Task: estimate the r2SCAN result for As3Ca2Pd3Pt (Imm2, orthorhombic).
Answer: V/N 20 A^3/atom

Q: What does r2SCAN+rVV10 give for CaHSeI (Ima2)?
A: The V/N is 29 A^3/atom.

Task: estimate the r2SCAN result for In2O4Sr (Fd-3m, cubic).
Answer: V/N 15 A^3/atom
As measured, In2O4Sr (Pnma) has a volume of 13.10 Å³/atom (diffraction).

Task: estimate the r2SCAN result for AlSi5TcW2 (P4/nmm, tetragonal).
Answer: V/N 13 A^3/atom

Q: What does r2SCAN give for LuNiOsSi2 (I-4m2, tetragonal)?
A: The V/N is 15 A^3/atom.

Q: What does r2SCAN give for N2OZr3 (P-3m1, trigonal)?
A: The V/N is 12 A^3/atom.

Q: What does r2SCAN give for K2Ga2As2O7 (R-3m)?
A: The V/N is 18 A^3/atom.

Task: estimate the vdW-DF3-opt2 result for AsBi2 (P-3m1, trigonal).
Answer: V/N 33 A^3/atom

Task: estimate the r2SCAN result for BiF5 (I4/m, tetragonal).
Answer: V/N 15 A^3/atom
Measurements on it find a volume of 15.26 Å³/atom (diffraction).

Q: What does r2SCAN give for O5SSn2 (C2/m, monoclinic)?
A: The V/N is 15 A^3/atom.

Task: estimate the r2SCAN result for Cs3IK4 (R-3m, rhombohedral).
Answer: V/N 93 A^3/atom

Task: estimate the r2SCAN result for Ac2Hf3O9 (Imm2, orthorhombic).
Answer: V/N 15 A^3/atom